First-principles data

With r²SCAN, we obtain for Rh3 Sc1 Si7 (R-3c) a photon-energy span of the hyperbolic band of 0.00 eV, a chroma C* of 0.00, a L* of 76, a CIE a* of 0.00, a b* color value (+ yellow, − blue) of 0.00 and a minimum ħω_p over polarizations of 1.19 eV.
Calculations on Au2 Ge2 Th1 (I4/mmm) with r²SCAN yield a formation enthalpy of -0.47 eV/atom.
Calculations on ThCr2Si2-type LaIr<sub>2</sub>Si<sub>2</sub> with PBEsol yield a formation enthalpy of -1.07 eV/atom.
Calculations on CsSrPSe2S2 (Pnma) with DD-r2SCANH with spin-orbit coupling yield a calculated band-gap energy of 4.10 eV.
With time-dependent LDA, we obtain for hexagonal osmium diboride a position of the main maximum of −Im(1/ε) in TD-DFT of 28.6 eV.
With r²SCAN, we obtain for B2 S2 Se2 Sr1 (Cc) a ρ<sub>calc</sub> of 3.25 g/cm3, an E<sub>compound</sub> − E<sub>competing</sub> phases of 2 meV/atom and a cohesive energy (E<sub>coh</sub>) of 4.56 eV/atom.
Calculations on T′-La<sub>2</sub>PdO<sub>4</sub> with r²SCAN yield a ρ<sub>calc</sub> of 7.11 g/cm3 and a Fermi-level density of states of 0.41 per eV per atom. When it is measured, the density is 7.177 g/cm³ (powder, X-ray).
With r2SCAN+rVV10, we obtain for Li<sub>3</sub>NbO<sub>4</sub> (trilithium niobate) (I-42m) an average volume per atom of 11.2 Å³/atom. In the lab, Li3NbO4 (C2/m) shows a volume of 9.39 Å³/atom (20 K, diffraction).
With r²SCAN, we obtain for Bi1 Sb1 Th2 (P4/mmm) an electrical resistivity at 300 K of 27.0 μΩ·cm.
Calculations on Bi2 Cd1 Sr1 (I4/mmm) with PBEsol, at 300 K with vibrations yield a finite-temperature volume V at 300 K (DFT-PBEsol, vibrations included) of 30.40 Å³/atom.
With r2SCAN+rVV10, we obtain for Sc1 Tc1 Zr1 (P4/mmm) an average volume per atom of 19.6 Å³/atom.
With r²SCAN, we obtain for Ba1 Pd1 Sn3 (I4mm) a r2SCAN square-wire resistivity ρ (w = 8 nm, T = 300 K) of 37.2 μΩ·cm.